DFT results

- In3Ga3As5P (space group Cm): MACE-MPA-0 (machine-learned potential) ΔH_f -0.27 eV/atom
- barium aluminum tantalate (space group P4/mmm, No. 123), neutral vacancy on the Ta sublattice, 40-atom cell: DFT (PBEsol) total spin moment per cell 5.001 μB, maximum site-projected spin moment 0.474 μB
- TiIrO₄ (space group Cmmm, No. 65), (100) facet, 9.6 Å film: RPBE workfunction 5.68 eV
- Li₂AuNiO₄ (space group I-4m2, No. 119), (100) facet, 8.6 Å film: PW91 (remark: doubtful) mean density of states in a window of roughly ±0.2 eV centred on E_F 0.417 states/eV per atom
- rock-salt YAs (space group Fm-3m): r2SCAN meta-GGA ΔH_f -1.84 eV/atom; vs lab value: formation enthalpy -324 kJ/mol (298 K, thermochemical tables)
- Fe₄Co (space group C2/m, No. 12), (100) facet, 3.5 Å film: CHGNet 0.3.0 (machine-learned potential) surface formation energy 1.72 J/m2
- MgIr₂Si (space group Fm-3m, No. 225), neutral Mg-on-Si antisite defect, 32-atom cell: DFT (PBEsol) mean density of states in a window of roughly ±0.4 eV centred on E_F 0.152 states/eV per atom
- cobalt monoboride (space group Cmcm, No. 63), (010) facet, 14.3 Å film: DFT (PBE) (remark: doubtful: it includes the strain energy of another functional's geometry) surface formation energy 2.50 J/m2
- 2H-tungsten disulfide (space group P6₃/mmc, No. 194), nanosheet, 2 layers: DFT-LDA ionisation energy 5.50 eV; vs lab value: WS2 (R3m): ionisation energy 5.74 eV (film, 1 layer)
- alpha-gadolinium: DFT (PBE) ⟨v_F⟩ 1.882 10⁵ m/s, maximum site-projected spin moment 7.009 μB; vs lab value: ordered moment 6.44 μB (single crystal, for Gd, local 4f moment by spin density integration, below saturation at unstated measurement temperature, excludes conduction electron polarization, polarized neutron diffraction)
- Mg₂ZnO₃ (space group P-3m1, No. 164), N-on-O substitution (next to 3 Mg and 3 Zn), 1 in 12: r2SCAN meta-GGA total spin moment per cell 1 μB, maximum site-projected spin moment 0.488 μB
- IrPtAu₂ (space group P-6m2, No. 187), (11-20) facet, 5.5 Å film: DFT-LDA mean density of states in a window of roughly ±0.2 eV centred on E_F 1.022 states/eV per atom
- RhSn (space group P213): DFT-LDA ΔH_f -0.49 eV/atom
- In₂Ga₄PSb₅ (space group Pm, No. 6), Cd-on-In substitution (next to 4 Sb), 1 in 4: r2SCAN meta-GGA (remark: doubtful: it includes the strain energy of another functional's geometry) substitution energy E_sub 0.52 eV
- MgHgI4 (space group P21/m), sheet, 1 layer: HSE06@PBE theoretical energy band gap 2.93 eV
- Mg₂GeSiO₆ (space group R3, No. 146), neutral vacancy on the Ge sublattice, 40-atom cell: r2SCAN meta-GGA total spin moment per cell 4 μB, maximum site-projected spin moment 0.532 μB
- Ge₂N₂O, (110) thin film, about 9 Å thick: r2SCAN meta-GGA theoretical energy band gap 2.08 eV
- 1T-titanium diselenide, Al-on-Ti substitution, 1 in 9: r2SCAN+rVV10 mean density of states in a window of roughly ±0.4 eV centred on E_F 0.205 states/eV per atom
- Ti2NbTa2C5 (space group R3m), W substituting for Ti (site 1 of 2), 16.7% W: DFT (PBEsol) mean density of states in a window of roughly ±0.4 eV centred on E_F 0.313 states/eV per atom
- NaZnP (space group P4/nmm), (100) surface, 8.0 Å film: PBE+D3 ionisation energy 3.36 eV
- hafnium carbide (space group P6₃/mmc, No. 194), (0001) facet, 11.6 Å film: r2SCAN meta-GGA theoretical direct gap E_g,dir 0.533 eV
- ε-Au₃In, (100) facet, 9.4 Å film: DFT (PBEsol) workfunction 4.93 eV
- vanadium tetrafluoride, O-on-F substitution (1-fold site) in a sheet, 6.25% O: DFT-LDA total spin moment per cell 3 μB, maximum site-projected spin moment 0.917 μB
- Mg₄P₂Se (space group P4/mmm, No. 123): r2SCAN+rVV10 mean density of states in a window of roughly ±0.4 eV centred on E_F 0.361 states/eV per atom
- NaIn₃ (space group Fm-3m, No. 225): DFT (PBE) (remark: doubtful) mean density of states in a window of roughly ±0.4 eV centred on E_F 0.333 states/eV per atom
- Hf₂ZrS₆ (space group C2/m, No. 12), nanosheet, 2 layers: PBE+D3(BJ) theoretical direct gap E_g,dir 1.164 eV
- Co₄Cu₃Ag (space group P-6m2, No. 187): DFT-LDA mass density 9.889 g/cc, mean nearest-neighbour (NN) spacing 2.444 Å, lattice parameter a 4.971 Å, unit-cell edge length c 4.192 Å, Ag–neighbour distance averaged over the 12 closest atoms 2.530 Å, Cu–neighbour distance averaged over the 12 closest atoms 2.508 Å
- B₃P₂N, nanosheet: DFT (PBEsol) (remark: doubtful: the cell and its end members may not have kept one structure) mixing energy relative to isostructural BN and BP sheets 151.2 meV atom⁻¹
- RuRh (space group R-3m, No. 166), (11-20) facet, 6.7 Å film: DFT (PBEsol) mean density of states in a window of roughly ±0.2 eV centred on E_F 1.508 states/eV per atom
- ZrMo₂ (space group I4₁/amd, No. 141), Sc-on-Zr substitution, under -0.8% of biaxial strain in the (001) plane, 12.5% Sc: r2SCAN meta-GGA mean density of states in a window of roughly ±0.4 eV centred on E_F 0.623 states/eV per atom
- δ′-niobium nitride (space group P6₃/mmc, No. 194), neutral vacancy on the N sublattice, 36-atom cell, N-rich: r2SCAN+D3(BJ)-ATM E_f 3.31 eV
- α-lithium aluminate, (11-20) facet, 7.1 Å film: DFT (PBE) ionisation energy 5.67 eV